DFT results

Na2CdSnS4 [C2] / BEEF-vdW / calculated minimum vertical gap between the valence and conduction bands 1.99 eV
ICl (iodine monochloride) [P21/c] / PBEsol / E_form -0.20 eV atom⁻¹; vs observed: formation enthalpy = -8.4 kcal/mol, or -0.182 eV/atom (298 K)
MgO [Fm-3m] / r²SCANh / incompressibility 171 GPa; vs observed: bulk modulus = 161.6 GPa (rocksalt, single crystal, ultrasonic resonance)
Co2TiSi [Fm-3m] / HSEsol / volume per atom 11.4 A^3/atom